First-principles data

| crystal | symmetry | measured | method | volume [Å^3/atom] |
|---|---|---|---|---|
| AlNb2B2 | Cmmm | - | r2SCAN meta-GGA | 12.1 |
| B20 RuGe | P213 | - | r2SCAN meta-GGA | 14.3 |
| Tl2PdLi | P4/mmm | - | r2SCAN meta-GGA | 19.8 |
| rocksalt thorium mononitride | Fm-3m | volume 17.07 Å³/atom (diffraction) | DFT (PBE) | 17.3 |
| NiTb2AsP | P63/mmc | - | r2SCAN meta-GGA | 19.8 |
| BeKB3N4 | Pmm2 | - | r2SCAN meta-GGA | 13.5 |
| LiNaTe2 | Pmma | - | r2SCAN+rVV10 | 28.8 |
| BeN2O6 | I-42d | - | optB86b-vdW | 20.9 |
| Cs2NaInF6 | Fm-3m | volume 17.65 Å³/atom (diffraction) | r2SCAN meta-GGA | 17.6 |
| lithium antimonide | Fm-3m | volume 17.64 Å³/atom (diffraction) | HSE06 hybrid DFT | 17.3 |
| Ag2HgSnTe4 | I-4 | - | r2SCAN+rVV10 | 33.3 |
| AuCsSe2 | P4/mbm | - | r2SCAN meta-GGA | 32.9 |